{"compound": "V2SnGe", "space_group": "Pmmm, #47", "system": "pressurized to 12 GPa", "method": "PBEsol", "V/N [Å³ per atom]": 15}
{"compound": "ScInGa2O6", "space_group": "P-3m1", "method": "LDA", "electron band mass [m0]": 0.28}
{"compound": "MnRhNiGe", "space_group": "F-43m, #216", "method": "PBEsol", "V/N [Å³ per atom]": 13}
{"compound": "HfTi3O8", "space_group": "P2", "system": "+2.25% biaxial strain in the (001) plane", "method": "GFN1-xTB (tight binding)", "E_strain [meV/atom]": 5.644, "direction-averaged in-plane stress σip (positive for tension) [GPa]": 3.962}
{"compound": "RuCo7", "space_group": "Amm2, #38", "system": "+2% strain applied along the [010] axis", "method": "PBE", "magnetic moment per atom [μ_B/atom]": 1.4}
{"compound": "GeTi2O6", "space_group": "C2, #5", "method": "AM05", "calculated electronic band gap [eV]": 3.9}
{"compound": "Rb4SnO4", "space_group": "P-1, #2", "method": "PBEsol0", "calculated smallest direct gap [eV]": 4.396}
{"compound": "rock-salt YSe", "space_group": "Fm-3m", "method": "PBE", "N(E) within ~0.2 eV of EF [states/eV per atom]": 0.522, "mean Fermi speed [10⁵ m/s]": 8.101, "arithmetic mean of the Voigt and Reuss shear moduli [GPa]": 30.03, "Hill-averaged Young's modulus [GPa]": 79.95, "elastic stiffness constant C11 [GPa]": 191.1, "elastic stiffness constant C12 [GPa]": 22.88}
{"compound": "Hf2ZrS2Se4", "system": "2D sheet, in-plane uniaxial ε = +2.25%, ⊥ shortest lattice translation, other dimensions kept constant", "method": "r²SCAN", "remark": "doubtful", "electron band mass [m0]": 0.45}
{"compound": "Mn2SnMoO7", "space_group": "Cm, #8", "method": "MACE-MPA-0 (machine-learned potential)", "remark": "doubtful: it relaxed to a cell whose proportions differ from the given one's by over 8%", "lowest optical-branch frequency at the BZ center (negative for an imaginary mode) [cm^-1]": 60.18}
{"compound": "orthorhombic ZnGeN2", "method": "WC", "remark": "doubtful: it includes the strain energy of another functional's geometry", "E − E(P21/c) [meV/atom]": -79.26}
{"compound": "Li3Sb", "space_group": "Fm-3m, #225", "method": "r²SCAN", "V/N [Å³ per atom]": 18, "measured": "volume 17.64 Å³/atom (diffraction)"}
{"compound": "NiAs-type NbS", "system": "(0001) in-plane biaxial strain of +3%, no out-of-plane cell relaxation", "method": "r²SCAN", "remark": "without LO-TO splitting", "highest optical phonon frequency at Γ [cm^-1]": 342}
{"compound": "Cd2ZnTe3", "space_group": "Imm2", "system": "-3% biaxial strain in the (010) plane", "method": "bond-order (force field)", "V/N [Å³ per atom]": 31}
{"compound": "LiBiO3", "space_group": "R-3c, #167", "system": "cell parameters taken from LiNbO3", "method": "SevenNet-l3i5 (machine-learned potential)", "lowest optical-branch frequency at the BZ center (negative for an imaginary mode) [cm^-1]": -225.2}
{"compound": "LiCuO2", "space_group": "P3m1", "method": "PBE", "remark": "doubtful: it includes the strain energy of another functional's geometry", "E − E(C2/m) [meV/atom]": 147.3}
{"compound": "tetragonal BiOI", "space_group": "P4/nmm, #129", "method": "optB88-vdW", "electron band mass [m0]": 0.25}
{"compound": "Ru9Rh", "space_group": "P-6m2", "system": "+2.4% biaxial strain in the (0001) plane", "method": "r²SCAN", "lattice parameter a [Å]": 2.772, "c-axis length [Å]": 21.10, "theoretical density [g/cm3]": 11.98, "average nearest-neighbor distance ⟨dNN⟩ [Å]": 2.637, "minimum first-shell distance around Ru [Å]": 2.618, "largest Ru–ligand distance in the first coordination shell [Å]": 2.772}
{"compound": "T′-La2PdO4", "space_group": "I4/mmm", "method": "PBEsol", "theoretical density [g/cm3]": 7.412, "average nearest-neighbor distance ⟨dNN⟩ [Å]": 2.101, "lattice parameter a [Å]": 3.930, "c-axis length [Å]": 13.00, "avg. NN distance at the Pd site (4 neighbors) [Å]": 1.965, "measured": "density 7.177 g/cm³ (powder, X-ray), a = 4.055, c = 12.62 Å (diffraction)"}
{"compound": "NbTaAl6", "space_group": "C2/m, #12", "system": "biaxially strained by +2% in the (001) plane", "method": "PBE", "V/N [Å³ per atom]": 16}
{"compound": "FeNiB2", "space_group": "Pmc21, #26", "system": "biaxially strained by +2.25% in the (001) plane", "method": "revPBE", "remark": "doubtful", "N(E) within ~0.2 eV of EF [states/eV per atom]": 0.168}
{"compound": "SnGe3Si2N8", "space_group": "Pm, #6", "method": "PET-MAD-S 1.6 (machine-learned potential)", "V/N [Å³ per atom]": 12}
{"compound": "w-BN", "system": "biaxially strained by +1% in the (10-10) plane", "method": "PBEsol", "lowest optical-branch frequency at the BZ center (negative for an imaginary mode) [cm^-1]": 466.0, "⟨ε∞⟩": 4.656, "mean long-wavelength refractive index": 2.158, "measured": "unstrained BN (F-43m): refractive index 2.1 (300 K, infrared); unstrained BN (phase not stated): electronic permittivity 4.5 (optical dielectric constant)"}
{"compound": "Au3AsSe3", "space_group": "R3c", "method": "PBEsol", "formation energy from the elements [eV per atom]": 0.0}